Simulation summary

Compound	Symmetry	Method	Result	measured
NbFePt14	P4/mmm	r2SCAN	N_4d(E_F) of Nb in states/(eV·Nb atom) 0.38; N_3d(E_F) of Fe in states/(eV·Fe atom) 0.38; N_5d(E_F) of Pt in states/(eV·Pt atom) 0.93	-
RbBa2ReO6	P21/c	r2SCAN	V/N 17.2 Å^3/atom	-
Ta2Cr3Cu	P63/mmc	r2SCAN	number of 5d electrons per tantalum atom in filled states 4.0; Ta 5d-band center vs. E_F (occupied states) -2.13 eV; number of 3d electrons per chromium atom in filled states 5.2; Cr 3d-band center vs. E_F (occupied states) -1.94 eV; number of 3d electrons per copper atom in filled states 9.6; Cu 3d-band center vs. E_F (occupied states) -3.82 eV	-
Sr2Pt4ZnIn3	P-4m2	r2SCAN	width of the energy range where the principal components of Re ε differ in sign 0.00 eV; mean imaginary part of the interband dielectric function from 800 to 2500 nm 36	-
HgCrNpO6	C2/c	r²SCAN+U	number of 5f electrons per neptunium atom in filled states 3.6; centre of gravity of the occupied Np 5f states with respect to the top of the valence band -2.00 eV; number of 2p electrons per oxygen atom in filled states 4.7; centre of gravity of the occupied O 2p states with respect to the top of the valence band -3.22 eV	-
Ce3AmV4O16	P-4m2	r²SCAN+U	number of 5d electrons per cerium atom in filled states 1.1; Ce 5d-band center vs. E_F (occupied states) -5.32 eV; number of 4f electrons per cerium atom in filled states 1.2; Ce 4f-band center vs. E_F (occupied states) -0.49 eV; number of 6d electrons per americium atom in filled states 1.1; Am 6d-band center vs. E_F (occupied states) -5.28 eV	-
WBr3Cl	P-1	r²SCAN+U+rVV10	number of 5d electrons per tungsten atom in filled states 4.3; centre of gravity of the occupied W 5d states with respect to the top of the valence band -3.72 eV; number of 4p electrons per bromine atom in filled states 5.3; centre of gravity of the occupied Br 4p states with respect to the top of the valence band -2.48 eV; number of 3p electrons per chlorine atom in filled states 5.3; centre of gravity of the occupied Cl 3p states with respect to the top of the valence band -4.09 eV	-
CaY2Mg2	Cmcm	r2SCAN	d(log moment)/d(log volume) 0.33; bulk modulus under hydrostatic loading 35.5 GPa	-
ScIrF6	R-3	r2SCAN	bulk elastic modulus 25 GPa	-
C4H10CuN12	P2_1/c	r²SCAN+rVV10	V/N 8.5 Å^3/atom	volume = 8.77 Å³/atom (90 K, diffraction)
CaTi3Bi4	Fmmm	r2SCAN	average QTAIM atomic volume of Ca 15.4 Å^3; average QTAIM atomic volume of Ti 13.4 Å^3; average QTAIM atomic volume of Bi 34.9 Å^3	-
Y2CuGa2	P4/mbm	r2SCAN	NN Ga–Ga separation 2.63 angstrom; nearest-neighbour bond length d(Cu–Ga) 2.65 angstrom; nearest-neighbour bond length d(Y–Ga) 2.92 angstrom	-
Cu2HfGa	Fm-3m	r2SCAN	imaginary part of the dielectric constant due to interband transitions at 0.5 eV 0.49; imaginary part of the dielectric constant due to interband transitions at 0.75 eV 3.2; imaginary part of the dielectric constant due to interband transitions at 1 eV 6.1; imaginary part of the dielectric constant due to interband transitions at 1.25 eV 9.5; imaginary part of the dielectric constant due to interband transitions at 1.5 eV 13; imaginary part of the dielectric constant due to interband transitions at 2 eV 19	-
Sr2AgGe2	C2/m	r2SCAN	V/N 26.7 Å^3/atom	-
BaLaTcN4	P2_1/m	r2SCAN	electron effective mass along the b axis 0.95 m₀; effective mass of electrons at an angle of 5° to the crystallographic c axis 1.0 m₀; electron effective mass at 5° from the normal to the bc plane 6.4 m₀	-
Sr2Pt3O8	R-3m	r2SCAN	m_h* (ab plane) 2.6 m₀; m*_h,∥c 1.7 m₀	-